Simulation summary

Calculations on NaRuBiSbO6 (R3) (+2.4% biaxial strain in the (0001) plane) with GGA-PBEsol yield a net magnetic moment μ of 0.10 μB per atom.
Calculations on ScCu2Co (P4/mmm) (on the lattice of ScIr2Co) with DFT-LDA yield a net magnetic moment μ of 0.00 μB per atom.
With r²SCAN, we obtain for Rb2FeSe2O6 (R-3m) a net magnetic moment μ of 0.36 μB per atom.
With HSE, we obtain for Fe2NiSn (P4/mmm) a net magnetic moment μ of 1.58 μB per atom.
With HSE, we obtain for Gd2Rh3Al (R-3m) (under 7.5 GPa) a net magnetic moment μ of 2.37 μB per atom.
Calculations on Hf2FeN (P63/mmc) (in the unit cell of Hf2GaN) with rVV10 yield a net magnetic moment μ of 0.25 μB per atom.
Calculations on UCu2Si2 (P4/nmm) with r²SCAN yield a net magnetic moment μ of 0.47 μB per atom. Experimentally, UCu2Si2 (I4/mmm) has a saturation moment per atom of 0.31 μB (single crystal, 4.2 K, magnetisation).
Calculations on NbMoPt6 (P4/mmm) (biaxial ε∥ = -1.5%, (001) plane) with r2SCAN+SOC yield a net magnetic moment μ of 0.37 μB per atom.
Calculations on CaSc2FeSe6 (R-3) with mTASK yield a net magnetic moment μ of 0.48 μB per atom.
Calculations on γ′-Ni3Al (Pm-3m) with LDA+SOC yield a net magnetic moment μ of 0.12 μB per atom. In the lab, it shows a saturation moment per atom of 0.0575 μB (L12).
Calculations on CaMgCo4 (F-43m) with GGA-PBEsol yield a net magnetic moment μ of 0.92 μB per atom.
Calculations on NpAlGa (P6/mmm) (biaxial ε∥ = +1.2%, (0001) plane) with GGA-PBEsol yield a net magnetic moment μ of 1.20 μB per atom.